Relaxed structures from a DFT study of Mn on Ga's site in ZnInGaO4 (R3m); ordered model, neutral

They can include metastable forms, forms that only their symmetry keeps from distorting, and reference structures, such as a clean host or a free molecule. Many lattices were held, and may come from another functional.

A supercell with the defect (8 Ga, 9 In, 1 Mn, 36 O and 9 Zn atoms, net moment 4 μB), relaxed in r2SCAN:
63
Lattice="-4.9757 -8.6182 0 -9.9514 0 0 3.3171 -3.8303 -8.603" pbc="T T T"
Zn -3.315 -9.591 -8.597
Zn -4.988 -6.692 -8.597
Zn -1.643 -6.693 -8.595
O -4.984 -10.532 -8.054
O -1.648 -10.535 -8.058
O -6.638 -7.667 -8.054
O 0.006 -7.671 -8.058
O -4.972 -4.777 -8.058
O -1.665 -4.776 -8.058
O 1.663 -4.784 -8.052
O -8.292 -10.532 -8.049
O -3.318 -7.661 -7.998
Ga -11.607 -10.543 -6.076
Ga -8.295 -10.535 -6.074
Ga -4.978 -10.542 -6.075
O -9.953 -9.58 -6.09
O -6.636 -9.578 -6.083
O -3.316 -9.632 -6.098
Ga -9.945 -7.663 -6.077
Ga -6.642 -7.66 -6.076
Mn -3.321 -7.664 -6.08
O -8.295 -6.703 -6.096
O -5.022 -6.676 -6.099
O -1.614 -6.678 -6.1
Ga -8.292 -4.788 -6.075
Ga -4.981 -4.782 -6.076
Ga -1.657 -4.783 -6.077
O -6.636 -3.833 -6.091
O -3.32 -3.832 -6.09
O 0 -3.834 -6.096
O -3.321 -7.664 -4.171
O -9.946 -7.667 -4.118
O -6.639 -7.661 -4.115
O -8.293 -4.788 -4.118
O -4.976 -4.782 -4.113
O -1.661 -4.78 -4.118
O -6.629 -1.919 -4.113
O -3.321 -1.918 -4.116
O -0.002 -1.921 -4.115
In -13.267 -9.585 -3.056
In -11.603 -6.699 -3.07
In -4.982 -6.698 -3.056
In -9.951 -9.577 -3.04
In -6.635 -9.577 -3.049
In -8.292 -6.702 -3.04
In -9.95 -3.831 -3.039
In -6.633 -3.83 -3.04
In -3.318 -3.83 -3.041
O -11.621 -8.606 -2.002
O -8.289 -8.619 -1.982
O -4.962 -8.611 -2.001
O -3.312 -5.762 -2.002
O -9.951 -5.746 -1.988
O -6.632 -5.74 -1.97
O -8.286 -2.875 -1.97
O -4.977 -2.874 -1.967
O -1.657 -2.87 -1.982
Zn -11.612 -8.609 -0.024
Zn -8.291 -8.616 -0.01
Zn -4.973 -8.615 -0.022
Zn -3.312 -5.75 -0.024
Zn -9.954 -5.746 -0.015
Zn -1.657 -2.87 -0.009

A supercell with the defect (24 Ga, 25 In, 1 Mn, 100 O and 25 Zn atoms, net moment 4 μB), relaxed in r2SCAN:
175
Lattice="-8.2929 -4.7879 8.603 0 9.5758 8.603 -8.2929 4.7879 -8.603" pbc="T T T"
Ga -9.95 3.831 -6.07
Ga -6.635 3.831 -6.07
O -8.293 4.788 -6.084
Ga -8.293 6.702 -6.07
O -9.95 3.831 -4.113
O -6.636 3.831 -4.113
O -8.293 6.701 -4.113
In -13.269 1.915 -3.047
In -9.951 1.917 -3.038
In -6.635 1.916 -3.038
In -3.316 1.915 -3.047
In -11.609 4.787 -3.038
In -8.293 4.788 -3.038
In -4.977 4.787 -3.038
In -9.95 7.66 -3.038
In -6.635 7.66 -3.038
In -8.293 10.534 -3.047
O -11.613 2.871 -1.982
O -8.293 2.877 -1.965
O -4.973 2.871 -1.982
O -9.947 5.743 -1.965
O -6.639 5.743 -1.965
O -8.293 8.622 -1.982
Zn -11.618 2.868 -0.01
Zn -8.293 2.854 0.01
Zn -4.968 2.868 -0.01
Zn -9.968 5.755 0.01
Zn -6.618 5.755 0.01
Zn -8.293 8.627 -0.01
O -13.274 1.912 0.559
O -9.962 1.91 0.551
O -6.624 1.91 0.551
O -3.311 1.912 0.559
O -11.62 4.781 0.551
O -8.293 4.788 0.607
O -4.966 4.781 0.551
O -9.951 7.673 0.551
O -6.635 7.672 0.551
O -8.293 10.54 0.559
Ga -11.613 -0.961 2.529
Ga -8.293 -0.961 2.525
Ga -4.972 -0.961 2.529
O -13.27 -0.001 2.516
O -9.955 -0.01 2.509
O -6.631 -0.01 2.509
O -3.316 -0.001 2.516
Ga -13.271 1.914 2.532
Ga -9.956 1.904 2.526
Ga -6.629 1.904 2.526
Ga -3.315 1.914 2.532
O -8.293 2.816 2.505
O -14.929 2.872 2.516
O -11.613 2.871 2.514
O -4.972 2.871 2.514
O -1.657 2.872 2.516
Ga -14.931 4.787 2.529
Ga -11.622 4.789 2.526
Mn -8.294 4.787 2.524
Ga -4.964 4.789 2.526
Ga -1.654 4.787 2.529
O -13.279 5.748 2.509
O -3.307 5.748 2.509
O -10 5.774 2.505
O -6.586 5.773 2.505
Ga -13.272 7.663 2.525
Ga -9.959 7.67 2.526
Ga -6.627 7.67 2.526
Ga -3.314 7.663 2.525
O -11.617 8.626 2.509
O -8.293 8.622 2.514
O -4.969 8.626 2.509
Ga -11.611 10.538 2.529
Ga -8.293 10.536 2.532
Ga -4.975 10.538 2.529
O -9.952 11.493 2.516
O -6.634 11.493 2.516
O -8.293 4.787 4.433
O -11.613 -0.958 4.485
O -8.293 -0.958 4.481
O -4.973 -0.958 4.485
O -13.274 1.912 4.489
O -9.958 1.91 4.484
O -6.627 1.91 4.484
O -3.311 1.912 4.488
O -14.929 4.786 4.485
O -11.618 4.784 4.484
O -4.968 4.784 4.484
O -1.657 4.786 4.485
O -13.269 7.661 4.481
O -9.952 7.669 4.484
O -6.634 7.669 4.484
O -3.317 7.661 4.481
O -11.609 10.536 4.485
O -8.293 10.54 4.488
O -4.977 10.536 4.485
In -8.293 2.863 5.54
In -9.959 5.75 5.54
In -6.626 5.75 5.539
In -8.293 -2.874 5.555
In -9.953 -0.003 5.557
In -6.633 -0.003 5.557
In -11.612 2.872 5.556
In -4.974 2.872 5.556
In -13.272 5.746 5.557
In -3.314 5.746 5.558
In -14.928 8.619 5.555
In -11.612 8.621 5.557
In -8.293 8.62 5.556
In -4.973 8.621 5.557
In -1.658 8.619 5.555
O -9.95 -1.917 6.62
O -6.635 -1.917 6.62
O -11.609 0.959 6.621
O -8.293 0.957 6.617
O -4.977 0.959 6.621
O -13.267 3.831 6.621
O -9.939 3.838 6.602
O -6.647 3.838 6.601
O -3.319 3.831 6.621
O -14.928 6.705 6.62
O -11.611 6.703 6.617
O -8.293 6.688 6.601
O -4.975 6.703 6.616
O -1.658 6.705 6.62
O -13.271 9.576 6.62
O -9.951 9.574 6.621
O -6.635 9.574 6.621
O -3.315 9.576 6.62
Zn -9.948 -1.917 8.594
Zn -6.637 -1.917 8.594
Zn -11.603 0.958 8.594
Zn -8.293 0.957 8.59
Zn -4.983 0.958 8.594
Zn -13.265 3.837 8.594
Zn -9.948 3.832 8.58
Zn -6.638 3.833 8.58
Zn -3.321 3.837 8.594
Zn -14.928 6.707 8.594
Zn -11.61 6.703 8.59
Zn -8.293 6.699 8.58
Zn -4.975 6.703 8.59
Zn -1.658 6.707 8.594
Zn -13.272 9.574 8.594
Zn -9.955 9.569 8.594
Zn -6.63 9.569 8.594
Zn -3.313 9.574 8.594
O -8.293 -2.875 9.163
O -9.947 -0.003 9.159
O -6.639 -0.003 9.159
O -11.605 2.876 9.154
O -8.293 2.873 9.153
O -4.981 2.876 9.154
O -9.951 5.745 9.153
O -6.635 5.745 9.153
O -13.269 5.751 9.159
O -3.316 5.751 9.158
O -14.929 8.62 9.163
O -11.615 8.616 9.159
O -8.293 8.612 9.154
O -4.97 8.616 9.158
O -1.656 8.62 9.163
O -8.293 0.96 11.116
Ga -8.293 2.874 11.128
O -9.949 3.832 11.114
O -6.636 3.832 11.114
Ga -9.95 5.745 11.128
Ga -6.635 5.745 11.128
O -11.608 6.702 11.116
O -8.293 6.701 11.114
O -4.978 6.702 11.116
O -8.293 2.873 13.084
O -9.951 5.745 13.084
O -6.634 5.745 13.084
O -8.293 4.788 15.222
Zn -8.293 4.788 17.196

A supercell with the defect (8 Ga, 9 In, 1 Mn, 36 O and 9 Zn atoms, net moment 4 μB), relaxed in HSE06:
63
Lattice="-4.9688 -8.6062 0 -9.9376 0 0 3.3125 -3.825 -8.6122" pbc="T T T"
Zn -3.311 -9.578 -8.61
Zn -4.982 -6.683 -8.61
Zn -1.641 -6.684 -8.607
O -4.977 -10.518 -8.053
O -1.646 -10.52 -8.058
O -6.629 -7.656 -8.053
O 0.006 -7.66 -8.057
O -4.966 -4.77 -8.058
O -1.663 -4.769 -8.058
O 1.661 -4.777 -8.05
O -8.281 -10.517 -8.047
O -3.314 -7.65 -7.989
Ga -11.592 -10.529 -6.077
Ga -8.284 -10.521 -6.075
Ga -4.971 -10.529 -6.076
O -9.94 -9.566 -6.087
O -6.627 -9.565 -6.081
O -3.312 -9.625 -6.094
Ga -9.931 -7.651 -6.078
Mn -3.316 -7.652 -6.079
Ga -6.634 -7.648 -6.076
O -8.284 -6.694 -6.093
O -5.021 -6.663 -6.094
O -1.607 -6.666 -6.096
Ga -8.281 -4.782 -6.075
Ga -4.976 -4.775 -6.077
Ga -1.654 -4.775 -6.078
O -6.627 -3.827 -6.088
O -3.316 -3.827 -6.087
O 0 -3.828 -6.093
O -3.316 -7.653 -4.176
O -9.932 -7.657 -4.117
O -6.631 -7.65 -4.113
O -8.281 -4.781 -4.117
O -4.97 -4.775 -4.112
O -1.659 -4.773 -4.117
O -6.62 -1.917 -4.112
O -3.317 -1.916 -4.116
O -0.003 -1.918 -4.113
In -13.249 -9.572 -3.063
In -6.626 -9.563 -3.057
In -11.586 -6.69 -3.076
In -4.976 -6.688 -3.064
In -9.937 -9.564 -3.048
In -8.281 -6.693 -3.046
In -9.936 -3.825 -3.046
In -6.624 -3.825 -3.046
In -3.313 -3.824 -3.048
O -11.606 -8.594 -2.015
O -8.277 -8.607 -1.995
O -4.954 -8.598 -2.014
O -3.308 -5.754 -2.015
O -9.937 -5.737 -2
O -6.623 -5.731 -1.982
O -8.275 -2.871 -1.982
O -4.97 -2.869 -1.978
O -1.655 -2.865 -1.994
Zn -11.596 -8.597 -0.028
Zn -8.28 -8.605 -0.014
Zn -4.966 -8.603 -0.027
Zn -9.94 -5.738 -0.019
Zn -3.307 -5.742 -0.028
Zn -1.655 -2.866 -0.014

A supercell with the defect (8 Ga, 9 In, 1 Mn, 36 O and 9 Zn atoms, net moment 4 μB), relaxed in PBEsol:
63
Lattice="-4.9748 -8.6167 0 -9.9497 0 0 3.3166 -3.8296 -8.5971" pbc="T T T"
Zn -3.315 -9.584 -8.591
Zn -4.983 -6.693 -8.591
Zn -1.648 -6.694 -8.588
O -1.651 -10.532 -8.053
O 0.003 -7.668 -8.053
O -4.972 -4.779 -8.053
O -1.665 -4.778 -8.053
O -8.291 -10.529 -8.045
O -4.981 -10.529 -8.049
O -6.635 -7.664 -8.049
O -3.317 -7.659 -7.984
O 1.663 -4.783 -8.048
Ga -11.608 -10.539 -6.071
Ga -8.294 -10.534 -6.069
Ga -4.975 -10.538 -6.07
O -9.952 -9.578 -6.086
O -6.635 -9.577 -6.079
O -3.316 -9.619 -6.089
Ga -9.947 -7.661 -6.072
Ga -6.638 -7.658 -6.07
Mn -3.32 -7.662 -6.07
O -8.294 -6.703 -6.093
O -5.012 -6.681 -6.09
O -1.624 -6.683 -6.091
Ga -8.291 -4.788 -6.07
Ga -4.98 -4.785 -6.071
Ga -1.658 -4.784 -6.072
O -6.634 -3.832 -6.086
O -3.32 -3.832 -6.086
O -0.001 -3.833 -6.093
O -3.32 -7.663 -4.171
O -9.945 -7.665 -4.112
O -6.638 -7.659 -4.109
O -8.292 -4.788 -4.112
O -4.975 -4.782 -4.107
O -1.661 -4.78 -4.112
O -6.629 -1.918 -4.107
O -3.321 -1.918 -4.11
O -0.002 -1.92 -4.108
In -13.265 -9.582 -3.052
In -11.602 -6.698 -3.065
In -4.981 -6.697 -3.052
In -9.95 -9.575 -3.035
In -6.634 -9.575 -3.044
In -8.291 -6.701 -3.034
In -9.948 -3.83 -3.034
In -6.633 -3.83 -3.038
In -3.317 -3.829 -3.035
O -11.62 -8.605 -1.997
O -8.288 -8.617 -1.978
O -4.961 -8.609 -1.997
O -3.312 -5.761 -1.998
O -9.95 -5.745 -1.983
O -6.631 -5.738 -1.967
O -8.284 -2.874 -1.967
O -4.977 -2.874 -1.964
O -1.657 -2.869 -1.978
Zn -11.61 -8.609 -0.021
Zn -8.29 -8.614 -0.007
Zn -4.972 -8.614 -0.02
Zn -9.951 -5.744 -0.013
Zn -3.312 -5.748 -0.021
Zn -1.657 -2.869 -0.007
